In2SiO5 (Pnma) was studied in HSE06@PBE, where its computed smallest direct gap equals 3.784 eV.
rock salt indium nitride (Fm-3m) (uniaxially strained by -0.8% along [001]) was studied in rSCAN, where its volume equals 13 Å³ per atom. In experiments on unstrained InN (P63mc), the volume is 15.39 Å³/atom (diffraction).
monoclinic MoTaZr2C4 (C2/m) was studied in RPBE, where its density of states within about 0.2 eV of the Fermi level equals 0.352 states/eV per atom.
rock salt zirconium monoarsenide was studied in PW91 (remark: without LO-TO splitting), where its highest zone-center phonon equals 222 cm⁻¹.
hexagonal LiAgLa (P-6m2) was studied in PET-OMat-S (machine-learned potential), where its elastic constant C44 equals 14.88 GPa, its Poisson's ratio (Hill average) equals 0.377, its longitudinal speed of sound in a polycrystal equals 2.964 km/s, its transverse speed of sound in a polycrystal equals 1.319 km/s and its elastic Debye temperature equals 151.9 K.
trigonal VAlC2 (P3m1) (biaxial ε_∥ = +1%, (0001) plane) was studied in GGA-PBE, where its strain normal to the (0001) plane equals -0.954 %.
In2GaAs3 (P3m1) (on the lattice of In2GaSb3) was studied in r²SCAN, where its elastic constant C44 equals 21.05 GPa, its Poisson's ratio (Hill average) equals 0.024, its longitudinal speed of sound in a polycrystal equals 3.241 km/s, its transverse speed of sound in a polycrystal equals 2.264 km/s and its elastic Debye temperature equals 227.8 K.
rhombohedral AlZn2Gd (R-3m) was studied in PBE+U, where its formation energy equals -0.3 eV per atom.
orthorhombic Zr2SrBaO6 (Amm2) (uniaxially strained by +1.2% along [001]) was studied in GGA-PBEsol, where its longest distance from Zr to its first shell of neighbours equals 2.128 Å and its mean transverse strain equals -0.312 %.
Within PW91, rutile molybdenum dioxide is found to have a density of states within about 0.2 eV of the Fermi level of 0.375 states/eV per atom, a spin polarisation near the Fermi level of 45.28 % and a largest spin moment on one atom of 1.702 μB.
tetragonal tantala (Ta2O5) (I4/mmm) was studied in HSE06@PBE, where its computed band gap equals 3.5 eV. Measurements on Ta2O5 (phase not stated) find a band gap of 3.9 eV.
Within PW91, InBN2 (P3m1) is found to have a computed smallest direct gap of 0.885 eV.
Within GGA-PBE, rhombohedral Zr3CN (R3c) (biaxial ε_∥ = +2.4%, (0001) plane) is found to have a density of states within about 0.2 eV of the Fermi level of 0.805 states/eV per atom, an energy relative to the unstrained cell of 19.80 meV/atom and a mean in-plane stress, positive in tension of 8.488 GPa.
A two-dimensional (2D) nanosheet of copper(II) chloride (CuCl2) (uniaxially strained in-plane by +3%, normal to a shortest lattice vector) was studied in GGA-PBE, where its lattice constant b equals 7.906 Å, its mean distance to the nearest neighbour equals 2.275 Å, its height between the outermost atoms equals 2.756 Å, its shortest distance from Cu to its first shell of neighbours equals 2.275 Å, its longest distance from Cu to its first shell of neighbours equals 2.275 Å and its transverse strain in the plane equals -0.105 %.
Within PET-OMat-S (machine-learned potential), orthorhombic CdMnB4H16 (Cmm2) is found to have a lowest optical phonon at the zone centre (negative if imaginary) of -136.9 cm⁻¹.
orthorhombic ZrGe3O8 (C222) was studied in r²SCAN (remark: doubtful: it includes the strain energy of another functional's geometry), where its formation energy equals -2.1 eV per atom.
trigonal Sn3CuAu2 (P-3m1) (uniaxial strain ∥ [0001]: +1.5%, transverse dimensions constant) was studied in PET-OMat-S (machine-learned potential), where its energy relative to the unstrained cell equals 1.930 meV/atom and its uniaxial stress, positive in tension equals 1.803 GPa.
Within r2SCAN+rVV10, SnGeO2 (P4/nmm) (+4.5% biaxial strain in the (001) plane) is found to have a volume of 16 Å³ per atom.
rhombohedral ordered Ge0.25Si0.75 (R3m) (under biaxial strain of +1.5% in the (0001) plane, other dimensions fixed) was studied in Tersoff (force field) (remark: without LO-TO splitting), where its highest zone-center phonon equals 496 cm⁻¹. In the lab, Ge0.25Si0.75 (diamond-type random alloy, Fd-3m) shows a highest zone-centre phonon of 502 cm⁻¹ (film, 300 K, Raman scattering).
Within GGA-PBEsol, trigonal B3As2Sb (P3m1) (uniaxially strained by -1.6% along [0001]) is found to have a static dielectric constant of 11.
CoCu2Ni (Cm) was studied in SevenNet-l3i5 (machine-learned potential), where its bulk modulus equals 199 GPa.
hexagonal NbKSe2 (P6_3/mmc) (under biaxial strain of -3% in the (0001) plane, other dimensions fixed) was studied in GGA-PBE, where its lowest optical phonon at the zone centre (negative if imaginary) equals 40.49 cm⁻¹.
monoclinic ordered In0.5Ga0.5N (Cm) (uniaxially strained by -1.6% along [100]) was studied in GLLB-SC, where its hole mass (harmonic mean over directions) equals 0.248 m_e.
Mg7ZnO8 (P2/m) (+3.6% shear strain between [100] and [010]) was studied in r²SCAN, where its electron effective mass equals 0.38 electron masses.